Formula, Symmetry, System, Functional, Remark, Highest optical phonon frequency at Γ [cm-1], experimental value
gallium antimonate, F-43m, -, HSE06, without LO-TO splitting, 1033, -
WAlO4, P21/c, -, PET-OMAD-S (machine-learned potential), without LO-TO splitting, 803, -
AgGa3As2Te2, P-4m2, -, PET-OMat-S (machine-learned potential), without LO-TO splitting, 244, -
Pb3ZnSe2Te2, R3m, -, PBEsol, without LO-TO splitting, 145, -
Cs2Li3H5, C2/m, -, PBEsol, without LO-TO splitting, 1045, -
Cd3HgZn3Te7, R3m, -, PET-MAD-S 1.6 (machine-learned potential), without LO-TO splitting, 192, -
PtAu3, C2/m, biaxially strained by +2.4% in the (001) plane, EAM (force field), without LO-TO splitting, 138, -
ZrMoZn4, F-43m, biaxially strained by -0.5% in the (111) plane, HSE06, without LO-TO splitting, 325, -
PdP2O6, Pmna, -1.5% axial strain in the [100] direction, r2SCAN, without LO-TO splitting, 1207, -
SiSSe, C2/m, biaxially strained by -1.5% in the (001) plane, rVV10, without LO-TO splitting, 546, -
Ca2ICl3, Cm, -, rVV10, without LO-TO splitting, 269, -
Zn4S3Se, P-4m2, P = 4 GPa, PBEsol, without LO-TO splitting, 345, -
stannite copper zinc germanium sulfide, I-42m, +1.6% axial strain in the [001] direction, r2SCAN, without LO-TO splitting, 371, -
w-boron nitride, P63mc, "[1-100], [11-20] shear strain component = +1.12%", r2SCAN, without LO-TO splitting, 1146, "unstrained BN (hexagonal, AA' stacking, P63/mmc): highest zone-centre phonon 1367 cm⁻¹ (infrared spectroscopy)"
YMn2Ga2C, P4/mmm, -, MACE-MPA-0 (machine-learned potential), without LO-TO splitting, 480, -
alpha-V2O5, Pmmn, -, r²SCAN+D3(BJ)-ATM, without LO-TO splitting, 1048, "highest zone-centre phonon 996 cm⁻¹ (layered V2O5 (PDF 41-1426), powder, operando Raman spectroscopy)"